DFT results

rhombohedral SnGe<sub>4</sub>SSe<sub>4</sub> [#160] was studied in MACE-MPA-0 (machine-learned potential) (remark: doubtful: it includes the strain energy of another functional's geometry), where its formation energy equals -0.2 eV atom⁻¹.

Within r2SCAN, HfWMn4 [F-43m] is found to have a formation energy of 0.2 eV atom⁻¹.

Within PBEsol, tetragonal LaHgGa<sub>2</sub>Al<sub>4</sub> [#123] is found to have a formation energy of -0.3 eV atom⁻¹.

tetragonal Ag<sub>3</sub>GaTe<sub>4</sub> [#121] was studied in PET-OMat-S (machine-learned potential), where its formation energy equals -0.1 eV atom⁻¹.

Within PBEsol, cubic AuSbAs [#198] is found to have a formation energy of -0.1 eV atom⁻¹.

tetragonal BaZnCd<sub>6</sub> [#123] was studied in PET-MAD-S 1.6 (machine-learned potential), where its formation energy equals -0.2 eV atom⁻¹.

Within LDA, rhombohedral HfInS<sub>2</sub> [#166] (remark: doubtful: it includes the strain energy of another functional's geometry) is found to have a formation energy of -1.2 eV atom⁻¹.

orthorhombic Ta<sub>2</sub>WCo<sub>5</sub>Ni<sub>4</sub> [#25] was studied in SevenNet-l3i5 (machine-learned potential), where its formation energy equals -0.2 eV atom⁻¹.

Within LDA, NaAgC2 [P42/mmc] is found to have a formation energy of 0.7 eV atom⁻¹.

monoclinic bismuth niobate (BiNbO<sub>4</sub>) [#15] was studied in LDA (remark: doubtful: it includes the strain energy of another functional's geometry), where its formation energy equals -2.5 eV atom⁻¹.

tetragonal Sr<sub>2</sub>CaNBi [#123] was studied in BLYP+D3, where its formation energy equals -1.3 eV atom⁻¹.

Within PBEsol, hexagonal ordered GaSb<sub>0.5</sub>As<sub>0.5</sub> [#187] is found to have a formation energy of 0.0 eV atom⁻¹.

Within SevenNet-0 (machine-learned potential), Co2Cu4Al9 [P-3m1] is found to have a formation energy of -0.3 eV atom⁻¹.

Within MACE-MPA-0 (machine-learned potential), tetragonal B<sub>4</sub>NPAs<sub>2</sub> [#115] (remark: doubtful: it relaxed to a cell whose proportions differ from the given one's by over 8%) is found to have a formation energy of 0.0 eV atom⁻¹.

monoclinic C<sub>8</sub>H<sub>18</sub>N<sub>2</sub>Se<sub>4</sub> [#12] was studied in rVV10, where its formation energy equals -0.1 eV atom⁻¹.

Within PBEsol, K2SiH6 [Fm-3m] is found to have a formation energy of -0.2 eV atom⁻¹.

trigonal KMgBiI<sub>6</sub> [#149] was studied in PBEsol+D3(BJ) (remark: doubtful: it includes the strain energy of another functional's geometry), where its formation energy equals -1.2 eV atom⁻¹.

orthorhombic Pt<sub>2</sub>CoSi [#69] was studied in PBEsol, where its formation energy equals -0.5 eV atom⁻¹.

Within PBEsol, rhombohedral Hf<sub>2</sub>VCr<sub>2</sub>N<sub>5</sub> [#160] (remark: doubtful) is found to have a formation energy of -1.2 eV atom⁻¹.

Within PBEsol, rhombohedral Cu<sub>3</sub>TaS<sub>3</sub>Te [#160] is found to have a formation energy of -0.5 eV atom⁻¹.

monoclinic HgSb<sub>2</sub>SeSCl<sub>2</sub> [#8] was studied in PBEsol, where its formation energy equals -0.4 eV atom⁻¹.

trigonal VPt<sub>2</sub>Se<sub>3</sub>Te<sub>3</sub> [#157] was studied in rev-vdW-DF2, where its formation energy equals -0.3 eV atom⁻¹.

Experimentally, IrGa (Pm-3m) has a formation enthalpy of -86.6 kJ/mol (298 K, direct synthesis calorimetry). hexagonal IrGa [#194] was studied in TM, where its formation energy equals -0.1 eV atom⁻¹.

Within WC, orthorhombic Ca<sub>3</sub>Mn<sub>2</sub>CoRu<sub>3</sub>P<sub>6</sub> [#22] (remark: doubtful: it includes the strain energy of another functional's geometry) is found to have a formation energy of -0.9 eV atom⁻¹.